Computed values

compound, space group, system, method, result, experimental value
Co1 Pd1, #65, uniaxially strained by -1% along [001], MACE-MPA-0 (machine-learned potential), "energy relative to the unstrained cell 0.440 meV/atom; uniaxial stress, positive in tension -1.058 GPa", -
monoclinic tungsten diphosphide, -, ε_biax = -1% in the (001) plane, PET-OMat-S (machine-learned potential), volume 14.7 Å³/atom, unstrained WP2 (C2/m): volume = 14.60 Å³/atom (diffraction)
Nb1 S3 Se5 W3, #8, -, GFN1-xTB (tight binding), density of states within about 0.4 eV of the Fermi level 0.303 states/eV per atom, -
Cs1 F10 In1 Mn2, #51, -, PBE+U, volume 14.6 Å³/atom, -
Au1 Cu1 Ni2 Sn2, #164, cell parameters taken from CuPd2AuSn2, PBE, mean distance to the nearest neighbour 2.739 Å; mean distance from the Ni site to its 11 nearest neighbours 2.907 Å, -
Fe1 S6 Ta3, #182, uniaxially strained by -1% along [0001], PET-OMat-S (machine-learned potential), volume 16.5 Å³/atom, -
Nb3 Ru4 Ti1, #65, "+2% [100] uniaxial strain, lateral dimensions fixed", PBEsol, density of states within about 0.2 eV of the Fermi level 1.051 states/eV per atom, -
Ga1 Si1, #225, -, r2SCAN, formation energy 0.39 eV/atom, -